Simulation summary

orthorhombic yttrium orthoferrite (space group Pnma) was studied in DFT-r2SCAN, where its lattice constant b equals 7.602 Å. Experimentally, it has a = 5.591, b = 7.604, c = 5.282 Å (powder XRD, on the paper's own axes).